First-principles data

| formula | space group | system | theory | remark | result | expt. |
|---|---|---|---|---|---|---|
| Ga3Al2N4Sb | No. 8 | (001) in-plane biaxial strain of +3%, no out-of-plane cell relaxation | PBEsol | - | mean nearest-neighbour distance 2.044 Å; minimum distance from N to its nearest neighbors 1.969 Å; maximum distance from N to its first-shell neighbors 2.115 Å | - |
| Zr4GaB | No. 124 | at the lattice parameters of Ta4GaB | BLYP | doubtful: the average over energy may be far from the value at the Fermi level itself, and can even change the other way | DOS near EF (about ±0.4 eV) 0.833 states/eV per atom | - |
| C6H4Br2O2Te | No. 7 | at the lattice parameters of C6H4Br2O2Se | r²SCAN+rVV10 | - | calculated VBM–CBM gap 2.42 eV | - |
| Cs2CdSbH | No. 11 | - | LDA | - | CBM effective mass 0.34 m_0 | - |
| ZrAl3-type Pd3In | - | (001) plane strained biaxially by -0.5% | PBEsol | doubtful: the average over energy may be far from the value at the Fermi level itself, and can even change the other way | DOS near EF (about ±0.2 eV) 0.502 states/eV per atom | - |
| BaSrCa2Zn4Sn4 | No. 12 | - | LDA | doubtful: it relaxed to a cell whose proportions differ from the given one's by over 8% | formation energy -0.55 eV/atom | - |
| Au2In2Sb | No. 156 | - | LDA | doubtful: it includes the strain energy of another functional's geometry | formation energy 0.05 eV/atom | - |
| V5AuC2 | Immm | - | PET-MAD-S 1.6 (machine-learned potential) | without LO-TO splitting | highest Γ-point phonon frequency 660 1/cm | - |
| MgZn4S3Se2 | R3m | - | r²SCAN | - | hole eff. mass (directional harmonic avg.) 0.427 m_0 | - |
| MgAg2Mn2O6 | No. 148 | - | HSE06 | - | magnetic moment per atom 0.55 Bohr magnetons per atom | - |
| CuSiP2 | No. 122 | - | PBEsol | - | cell volume per atom 17.5 Å3/atom | - |
| Bi2OS2 | P4/nmm | -0.75% biaxial strain in the (001) plane | DD-PBE0 | - | calculated minimum direct energy gap 1.193 eV | unstrained Bi2OS2 (tetragonal layered, CeOBiS2 type, P4/nmm): band gap = 0.99 eV (powder, diffuse reflectance) |
| Ba6W3O14 | No. 143 | - | OFR2 | - | DOS near EF (about ±0.4 eV) 0.591 states/eV per atom | - |
| HfPdGa | No. 189 | - | HSE06 | - | compression modulus 156 GPa | - |
| In3AsSb2 | No. 164 | ordered, space group P-3m1, 17% unlike pairs | HSE06 | - | DOS near EF (about ±0.4 eV) 0.428 states/eV per atom | - |
| Ba2Co3O5 | Immm | - | PBEsol | - | formation energy -1.55 eV/atom | - |